First-principles data

monoclinic AgMg2InS4 [#8] by r2SCAN => mean phonon frequency (Ag) 68 cm-1, mean phonon frequency (Mg) 252 cm-1, mean phonon frequency (In) 121 cm-1, mean phonon frequency (S) 241 cm-1
tetragonal CaFe2P2 [#139] by r2SCAN => vibrational free energy (50 K) 43 meV/atom, vibrational free energy (100 K) 41 meV/atom, vibrational free energy (200 K) 28 meV/atom, vibrational free energy (298 K) 5 meV/atom, vibrational free energy (600 K) -106 meV/atom, vibrational free energy (1000 K) -311 meV/atom
orthorhombic arsenic dioxide [#62] by r²SCAN+rVV10 => isochoric specific heat at 298 K 0.504 J/(g K)
rhombohedral Ba3Pb2Cl10 [#166] by r²SCAN+rVV10 => highest phonon frequency 208 cm-1, highest longitudinal phonon frequency at gamma 208 cm-1, mean phonon frequency 120 cm-1, Debye temperature of the mean phonon frequency 229 K, widest phonon gap 0 cm-1, zero point energy 22.2 meV/atom
orthorhombic Na3AgS2 [#72] by r2SCAN => mean phonon frequency (Na) 167 cm-1, mean phonon frequency (Ag) 83 cm-1, mean phonon frequency (S) 209 cm-1
tetragonal ordered In0.5Al0.5Sb [#115], free carriers (electrons) by r²SCAN + spin-orbit coupling (remark: The undoped crystal's own electrons and holes change the coefficient by 10 μV/K or more up to 10¹⁸ per cm³ at 900 K, and the second set's often at heavier doping and lower temperature too. Those values hang on the gap, and on giving electrons and holes the same relaxation time. r2SCAN usually makes a gap too narrow. HSE06 gives these bands a gap of 1.02 eV) => highest power factor over relaxation time (with a coefficient of at least 100 microvolt per K, 300 K) 6.5 ×10¹⁰ W/(m K² s), highest power factor over relaxation time (with a coefficient of at least 100 microvolt per K, 600 K) 34 ×10¹⁰ W/(m K² s)
monoclinic Nb2Te3 [#12], 300 K by r²SCAN+rVV10 (remark: metallic, and in good metals electrons carry most of the heat; the lattice part leaves out scattering by electrons, so may be too high) => lattice thermal conductivity 2.4 W/(m K), isotopically pure lattice thermal conductivity 2.4 W/(m K), lattice thermal conductivity in 100 nm grains 1.7 W/(m K), lattice thermal diffusivity 1.5 mm²/s, isochoric heat capacity 1.60 MJ/(m³ K), heat capacity weighted anharmonic linewidth percent of frequency 1.6
AgRuO3 [R-3] by r2SCAN => mean phonon frequency (Ag) 88 cm-1, mean phonon frequency (Ru) 242 cm-1, mean phonon frequency (O) 415 cm-1
WC-type vanadium mononitride by r2SCAN => nearest neighbours (V–N) 2.05 Å
hexagonal Rb6HgSe4 [#186] by r²SCAN+rVV10 and r²SCAN => largest shear thickness coupling k2 13.5 %, largest clamped film e31f 0.46 C/m², largest harvesting figure 2.7 GPa
IrSb [P63/mmc] by r2SCAN => phonon-limited resistivity at 300 K 23.0 μΩ cm
Gd3ONSe2 [C2/m] by r2SCAN => mean on site force constant (Gd) 180 N/m, mean on site force constant (O) 146 N/m, mean on site force constant (N) 183 N/m, mean on site force constant (Se) 97 N/m
monoclinic VAs2O7 [#4] by r²SCAN+U => highest phonon frequency 984 cm-1, highest longitudinal phonon frequency at gamma 983 cm-1, mean phonon frequency 423 cm-1, Debye temperature of the mean phonon frequency 811 K, widest phonon gap 137 cm-1, zero point energy 78.6 meV/atom
stannite Cu2HgSnSe4 [#121] by r2SCAN => volume 24.7 Å³ per atom; vs measured: volume 24.25 Å³/atom (diffraction)
orthorhombic lanthanum oxide nitrate [#54], free carriers (electrons) by r²SCAN + spin-orbit coupling (remark: The electrons are so heavy that they may hop rather than move in bands, which the calculation assumes) => Seebeck coefficient at 300 K (doping 1e+18 per cm³) -776 μV/K, Seebeck coefficient at 300 K (doping 1e+19 per cm³) -577 μV/K, Seebeck coefficient at 300 K (doping 1e+20 per cm³) -379 μV/K, Seebeck coefficient at 300 K (doping 1e+21 per cm³) -181 μV/K
orthorhombic PtSiSb [#61] by r²SCAN + spin-orbit coupling (remark: The undoped crystal's own electrons and holes change the coefficient by 10 μV/K or more up to 10¹⁸ per cm³ at 300 K, up to 10¹⁹ at 600 K and up to 10²⁰ at 900 K, and the second set's often at heavier doping and lower temperature too. Those values hang on the gap, and on giving electrons and holes the same relaxation time. HSE06 gives these bands a gap of 0.40 eV) => undoped carriers of each sign (300 K) 3.2e+17 per cm³, undoped carriers of each sign (600 K) 9.5e+18 per cm³, undoped carriers of each sign (900 K) 4e+19 per cm³